Calculated properties

Q: What does r2SCAN give for orthorhombic La3Ir2Ge7 (Cmmm)?
A: The computed bandgap energy is 0.0 eV.

Task: estimate the HSE06 result for orthorhombic FrTlS (Pnma).
Answer: computed bandgap energy 2.2 eV

Q: What does HSE06 give for Zr2TiSnO8 (P2)?
A: The computed bandgap energy is 4.6 eV.

Task: estimate the HSE06 result for monoclinic Na2Cr2USe6 (C2/m).
Answer: computed bandgap energy 1.5 eV

Q: What does GW (G0W0 from r²SCAN) give for tetragonal ordered Hg0.5Cd0.5Te (P-4m2)?
A: The computed bandgap energy is 0.7 eV.

Q: What does HSE06 give for Ca2MgReN4 (Pmn21)?
A: The computed bandgap energy is 0.9 eV.

Task: estimate the HSE06 result for monoclinic Yb5Ru2O12 (C2/m).
Answer: computed bandgap energy 1.8 eV

Q: What does r²SCAN+rVV10 give for monoclinic C10H17Br2N3 (P21)?
A: The computed bandgap energy is 3.2 eV.

Q: What does r2SCAN give for tetragonal CeCoIn5 (P4/mmm)?
A: The computed bandgap energy is 0.0 eV.
Experiment gives it a band gap of 0 eV (a metal, no gap).

Q: What does HSE06 give for trigonal Fr3KCd2F9 (P-3m1)?
A: The computed bandgap energy is 0.0 eV.

Task: estimate the HSE06 result for Cs2Zn3Se4 (Ibam).
Answer: computed bandgap energy 3.4 eV

Q: What does GW (G0W0 from r²SCAN) give for CaLu2O4 (Pnma)?
A: The computed bandgap energy is 6.2 eV.

Q: What does HSE06 give for monoclinic CuInAl4Se8 (C2)?
A: The computed bandgap energy is 1.7 eV.

Task: estimate the r2SCAN result for orthorhombic Ho2Ni3Si5 (Ibam) (remark: 4f levels left out).
Answer: computed bandgap energy 0.0 eV

Q: What does r²SCAN+rVV10 give for monoclinic CsHg2Br (P21/m)?
A: The computed bandgap energy is 1.4 eV.

Q: What does r2SCAN give for Sc2O3 (Pna21)?
A: The computed bandgap energy is 4.7 eV.
Experiment gives Sc2O3 (bixbyite, Ia-3) a band gap of 6.3 eV.

Q: What does HSE06 give for monoclinic Na3Bi2ScS6 (C2/m)?
A: The computed bandgap energy is 2.6 eV.

Task: estimate the r2SCAN result for cubic ScPdZnAl (F-43m).
Answer: computed bandgap energy 0.0 eV

Task: estimate the HSE06 result for orthorhombic Sr2ScInS5 (Cmc21).
Answer: computed bandgap energy 2.8 eV

Task: estimate the HSE06 result for rhombohedral RaSr4Cl10 (R-3m).
Answer: computed bandgap energy 6.5 eV

Q: What does r2SCAN give for tetragonal TiV4W5 (P4/mmm)?
A: The computed bandgap energy is 0.0 eV.

Q: What does HSE06 give for orthorhombic EuAl3AmO7 (Cmm2)?
A: The computed bandgap energy is 0.2 eV.

Q: What does HSE06 give for triclinic FeVO4 (P-1)?
A: The computed bandgap energy is 3.6 eV.
When it is measured, the optical gap is 2.1 eV.

Task: estimate the HSE06 result for monoclinic CsCeCu2Cl8 (C2/m).
Answer: computed bandgap energy 2.2 eV